First-principles data

Experiment gives TbFeO3 (Pnma) a volume of 11.39 Å³/atom (diffraction). Within BLYP, orthorhombic perovskite TbFeO3 is found to have a cell volume per atom of 11.9 Å³ per atom.